C14H24F4N4Ti (P-1): theory against experiment

Volume. Calculations give 8.28 Å³/atom with r²SCAN+rVV10. Experiment gives 8.88 Å³/atom (203 K, diffraction).